Task: estimate the DFT-PBEsol result for ordered InAs₀.₅Sb₀.₅ (P3m1).
Answer: K_0 48 GPa

Task: estimate the DFT-PBEsol result for NbMoCSi (R3m).
Answer: average volume per atom 13 Å³/atom

Q: What does DFT-PBEsol give for CoNi₃Si₈ (C2/m) (+0.5% uniaxial strain along [010])?
A: The mean density of states in a window of roughly ±0.4 eV centred on E_F is 0.200 states/eV per atom, the elastic strain energy is 0.175 meV per atom and the uniaxial tensile stress (negative in compression) is 0.956 GPa.

Task: estimate the DFT-r2SCAN result for B-Ta2O5 (C2/c) (-1.2% biaxial strain in the (001) plane).
Answer: distance from Ta to its farthest first-shell neighbor 2.172 Å and out-of-plane strain normal to (001) 0.965 %

Q: What does DFT-PBE give for InGaAs2 (Cm) (+2.4% uniaxial strain along [100])?
A: The elastic strain energy is 3.805 meV per atom and the uniaxial tensile stress (negative in compression) is 1.954 GPa.

Q: What does MACE-MPA-0+D3(BJ) (machine-learned potential) give for CdSnO₃ (R32) (+3% biaxial strain in the (11-20) plane, other dimensions held)?
A: The elastic strain energy is 21.14 meV per atom and the half-trace of the in-plane stress tensor (compression negative) is 8.057 GPa.

Task: estimate the GFN1-xTB (tight binding) result for 3C-SiC (F-43m) (+0.5% biaxial strain in the (001) plane).
Answer: average volume per atom 11 Å³/atom
As measured, unstrained SiC (F-43m) has a volume of 10.35 Å³/atom (diffraction).

Q: What does DFT (LDA) give for TlAlBi₂ (P4/mmm)?
A: The mean density of states in a window of roughly ±0.2 eV centred on E_F is 0.476 states/eV per atom.